First-principles data

CsLiLu<sub>2</sub>O<sub>4</sub> (P6<sub>3</sub>mc) by r²SCAN => V/N 15 A^3/atom
3R-Nb<sub>2</sub>CS<sub>2</sub> by r2SCAN+rVV10 => V/N 16 A^3/atom [observed: volume = 15.76 Å³/atom (diffraction)]
HfBe (Cmcm) by r²SCAN => V/N 16 A^3/atom
CaLaSi2 (Pmmn) by r²SCAN => V/N 25 A^3/atom
MgF2 (P-31m) by r²SCAN => V/N 11 A^3/atom [observed: MgF2 (P42/mnm): volume = 10.87 Å³/atom (diffraction)]
Th<sub>5</sub>O<sub>8</sub>Te<sub>2</sub> (I4/mmm) by r2SCAN+rVV10 => V/N 18 A^3/atom
LaNiSi (Cmce) by r2SCAN+rVV10 => V/N 21 A^3/atom
Cu<sub>2</sub>ScGeS<sub>4</sub> (Cm) by r²SCAN => V/N 18 A^3/atom
PbThI<sub>6</sub> (P2<sub>1</sub>/m) by r2SCAN+rVV10 => V/N 39 A^3/atom
LaRu<sub>3</sub>C (Pm-3m) by r²SCAN => V/N 15 A^3/atom
Sr<sub>6</sub>Ni<sub>4</sub>Ga<sub>2</sub>O<sub>17</sub> (C2) by r2SCAN+U => V/N 13 A^3/atom
TcPd<sub>9</sub>CAs (Pmmm) by r²SCAN => V/N 15 A^3/atom
SrThSb (I4/mmm) by r2SCAN+rVV10 => V/N 32 A^3/atom
InAlSb<sub>2</sub>O<sub>8</sub> (C2/c) by PBE0 => V/N 11 A^3/atom
CaRhSi (P4/nmm) by r²SCAN => V/N 20 A^3/atom
GeSi7C8 (Pm) by r²SCAN => V/N 11 A^3/atom
SrMgNi<sub>4</sub> (F-43m) by r²SCAN => V/N 15 A^3/atom
Gd<sub>2</sub>Ni<sub>2</sub>Al (Immm) by r²SCAN => V/N 19 A^3/atom
Cr3Si-type Mo<sub>3</sub>Al by GGA-PBE => V/N 15 A^3/atom
Be<sub>2</sub>GaAsTe<sub>2</sub> (Imm2) by r2SCAN+rVV10 => V/N 22 A^3/atom
KGaGeTe<sub>4</sub> (I-4) by r²SCAN => V/N 38 A^3/atom
ScZr<sub>2</sub>Po<sub>3</sub>Te<sub>3</sub> (P-31m) by r2SCAN+rVV10 => V/N 32 A^3/atom
ε1-Cu<sub>3</sub>Ge by r²SCAN => V/N 12 A^3/atom
Ni<sub>4</sub>SnGe<sub>3</sub> (P-6m2) by r²SCAN => V/N 15 A^3/atom
PtAlSi (F-43m) by r²SCAN => V/N 16 A^3/atom
LiCo<sub>2</sub>Si<sub>2</sub> (I4/mmm) by r²SCAN => V/N 13 A^3/atom
RhIrB<sub>2</sub> (P-6m2) by GGA-PBE => V/N 10 A^3/atom
LaPrMg4 (P4/nmm) by r²SCAN => V/N 28 A^3/atom
KLuSnO<sub>4</sub> (P2<sub>1</sub>/c) by r2SCAN+rVV10 => V/N 13 A^3/atom
YSbF<sub>8</sub> (P-1) by r2SCAN+rVV10 => V/N 13 A^3/atom
Ta<sub>7</sub>Mo<sub>2</sub>Sn (P4/nmm) by r2SCAN+rVV10 => V/N 18 A^3/atom
DyPtSn (P-62m) by r²SCAN => V/N 22 A^3/atom